First-principles data

Crystal & Symmetry & Functional & Volume [Å³/atom] & measured \\
\hline
AgNbBr3Cl3 & C2 & r²SCAN+rVV10 & 29 & - \\
SrPd3Be2 & P6/mmm & GGA-PBEsol & 15 & - \\
tetragonal thorium osmium phosphide ThOs2P2 & I4/mmm & r²SCAN & 17 & - \\
hexagonal Sc2(CN2)3 & P6_322 & r²SCAN & 13 & - \\
antiperovskite Ca3AuN & - & r²SCAN & 22 & volume 22.42 Å³/atom (diffraction) \\
tetragonal YTc2Si2B & P4/mmm & r²SCAN & 15 & - \\
L-SbOF & - & r²SCAN+rVV10 & 16 & volume 16.62 Å³/atom (diffraction) \\
cubic Pr-Cu-Tl compound Pr2CuTl & Fm-3m & r²SCAN & 27 & - \\
orthorhombic lithium strontium nickel nitride Li2SrNi2N2 & Cmmm & r²SCAN+rVV10 & 13 & - \\
AgTaOCl4 & C2/m & r²SCAN+rVV10 & 22 & - \\
triclinic scandium magnesium phosphide ScMgP8 & P-1 & r²SCAN & 20 & - \\
tetragonal rubidium platinum silicide RbPt4Si3 & P4/mmm & r²SCAN & 20 & - \\
rhombohedral strontium silver antimonide SrAg4Sb2 & R-3m & r²SCAN & 24 & volume 23.19 Å³/atom (295 K, diffraction) \\
rhombohedral K3PS3 & R3m & r²SCAN & 27 & - \\
orthorhombic NbO2F & Pmma & r²SCAN & 15 & - \\
monoclinic Lu4N2Se3 & C2/m & r²SCAN+rVV10 & 21 & - \\
cubic calcium lead fluoride Ca3PbF8 & Pm-3m & HSE & 15 & - \\
trigonal PbNb2CCl2 & P-3m1 & r²SCAN+rVV10 & 20 & - \\
orthorhombic rubidium sodium hafnium fluoride RbNaHfF6 & Pna2_1 & r²SCAN & 17 & - \\
hexagonal thorium rhodium silicide ThRh4Si6 & P-6m2 & r²SCAN & 15 & - \\
Ca2Br3F & Pnma & vdW-DF3-opt2 & 26 & - \\
Ge4Ir6As4S9 & Cmc21 & r²SCAN & 17 & - \\
trigonal lanthanum iridium iodide La2IrI & P-3m1 & r²SCAN+rVV10 & 32 & - \\
HfNI & R-3m & HSE06+D3 & 20 & - \\
monoclinic CsSb2F7 & C2 & r²SCAN & 20 & CsSb2F7 (C2/c): volume 18.57 Å³/atom (diffraction) \\
rhombohedral lithium scandium sulfide LiScS2 & R-3m & r²SCAN & 18 & - \\
trigonal barium manganese antimonide BaMn2Sb2 & P-3m1 & r²SCAN & 30 & - \\
orthorhombic HgTe2O5 & Pbcn & r²SCAN & 18 & - \\
tetragonal lithium calcium lanthanum fluoride Li15Ca5LaF28 & P4mm & r²SCAN & 10 & - \\
hexagonal Ta2CAs & P6_3/mmc & GGA-PBEsol & 14 & - \\
K2PbCl6 & P312 & r²SCAN+rVV10 & 33 & - \\
trigonal hafnium aluminum carbide HfAl4C4 & P-3m1 & r²SCAN & 12 & - \\